Calculated properties

According to HSEsol, Ba3SbBO3 in P63/mmc has a volume of 23.9 Å³/atom.

According to r²SCAN+rVV10, CdMgSr3Sb2Te2 in P2/m has a volume of 33.2 Å³/atom.

According to r2SCAN, MoNiP8 in P-31c has a volume of 14.8 Å³/atom. As measured, it has a volume of 14.63 Å³/atom (diffraction).

At the r²SCAN+rVV10 level, SnPtRb2Se4 in I4/mcm shows a volume of 29.0 Å³/atom.

According to r²SCAN+rVV10, Cd4Ca7Sb4Te5 in R-3m has a volume of 30.4 Å³/atom.

According to r²SCAN+rVV10, Bi8ZnNi7Mg8 in F-43m has a volume of 20.1 Å³/atom.

According to r²SCAN+rVV10, bismuth tetroxide in C2/c has a volume of 14.0 Å³/atom. When BiO2 (C2/c) is measured, the volume is 13.98 Å³/atom (diffraction).

At the HSE06 level, Al2SiSe in R32 shows a volume of 29.1 Å³/atom.